Computed values

* FeAlGe2 [P-3m1]: r2SCAN volume 17.9 Å³ per atom
* Cu2Ga5O2N [Cc]: r2SCAN volume 13.7 Å³ per atom
* Ag₂HfGeO₅ [P2₁/c, #14]: r²SCAN+rVV10 volume 13.1 Å³ per atom
* BeAl2O4 [Pnma]: HSE06 volume 8.1 Å³ per atom [measured: volume = 8.14 Å³/atom (diffraction)]
* BaReO₃ [C2/m, #12]: HSE06 volume 17.1 Å³ per atom
* TaNb₃N₄ [P6₃/mmc, #194]: r2SCAN volume 10.6 Å³ per atom
* 8H-SiC [P6₃mc, #186]: HSE06 volume 10.3 Å³ per atom [measured: volume = 10.34 Å³/atom (8-layer polytype, diffraction)]
* Cr₂GeO₅ [Cc, #9]: r²SCAN+U volume 9.9 Å³ per atom
* Y₆S₁₁ [P2/c, #13]: r²SCAN+rVV10 volume 21.1 Å³ per atom
* SrMn₃HfN₅ [Cmcm, #63]: HSE06 volume 12.5 Å³ per atom
* NiScRhO₅ [P2₁/c, #14]: HSE06 volume 10.8 Å³ per atom
* Ca2Mg7Tc(CN2)10 [P-3m1]: r2SCAN volume 11.5 Å³ per atom